Calculated properties

- pyrochlore gadolinium hafnate, neutral vacancy on the oxygen sublattice (V_O): r2SCAN change in total cell magnetization due to one vacancy 0.00 μ_B
- Nb12O29 (C2/m), (001) surface: r2SCAN E_surf 0.58 J/m2
- Cs(H2S)(SeH) (Cm): HSE06 calculated minimum direct band gap 4.15 eV, calculated Eg^SOC 4.02 eV, ρ_calc 2.49 g/cm³, formation energy with respect to competing phases 7 meV per atom
- Li4 Mg1 O3 (P2/c), (1 1 2) slab: r2SCAN non-dissociative H2 adsorption energy with the r2SCAN functional -0.08 eV
- LaPd5 (P6/mmm): PBEsol shear modulus G 55 GPa, E-modulus 147 GPa
- C26 Sc6 Ti21 (Fm-3m): PBEsol ρ_calc 4.72 g/cm³, formation energy with respect to competing phases 55 meV per atom, DOS at EF 0.22 per eV per atom
- Bi3 O1 Te3 (P63/m), (20-21) slab: r²SCAN+rVV10 workfunction 3.93 eV
- inverse spinel cupric ferrite (Imma): r2SCAN heat of formation -1.40 eV atom⁻¹ [expt.: CuFe2O4 (phase not stated): formation enthalpy -231.35 kcal/mol (298 K)]
- F6 Sn1 Sr1 (R-3): r2SCAN heat of formation -3.32 eV atom⁻¹
- Pt2 Rh1 Ru7 (R3m), (0001) slab: r2SCAN (remark: on the first side of (0001), next to Pt) activation barrier Ea for dissociative adsorption of H2(g) calculated with the r2SCAN functional 0.11 eV, transition-state (TS) energy for H2 splitting at the r2SCAN level 0.11 eV, H2 dissociated-state energy with the fragments next to each other (r2SCAN meta-GGA) -0.42 eV
- Ba4 Fe1 Mo2 Ni1 O12 (P4/mmm): r2SCAN V/N 13.1 Å³/atom
- Ba1 S2 Yb1 (R-3m): HSE06 calculated minimum direct band gap 0.86 eV
- C5 Ca2 Ta4 (P-3m1), helium in an interstitial position (He_i): r2SCAN (remark: in a cell of 33 atoms) He binding energy (one added atom) -1.26 eV, lattice volume expansion due to a single helium interstitial 6.0 Å³
- Mn4FeGa3 (P4/mmm): r2SCAN shear modulus G 63 GPa, E-modulus 155 GPa
- Ca4 La1 Pd15 (P4/mmm): r2SCAN bulk modulus K 111 GPa
- NbGaSi (Fdd2), (110) surface: r2SCAN workfunction 4.40 eV
- B3 Be1 Zr2 (R-3): r2SCAN V/N 11.0 Å³/atom
- Mn1 Si6 Ta2 (Immm): r2SCAN heat of formation -0.28 eV atom⁻¹
- hafnium triselenide (P21/m): HSE06 calculated minimum direct band gap 1.30 eV, calculated Eg^SOC 0.81 eV [expt.: band gap 1.02 eV]
- Hf5 In1 La3 S10 Se3 (C2/m): r2SCAN V/N 24.1 Å³/atom
- Hf1 K3 Mn2 O6 (C2): r²SCAN+U (remark: the magnetic order is undecided) total magnetic moment per atom 0.75 μB per atom
- Ge5 Pt7 Sb2 Ti6 (P1): r2SCAN heat of formation -0.83 eV atom⁻¹
- (H3O)6Sn2SbCl18·24H2O (P-1): HSE06 calculated band gap 1.01 eV
- O6 Si2 Ti1 (C2/m): HSE06 calculated band gap 5.02 eV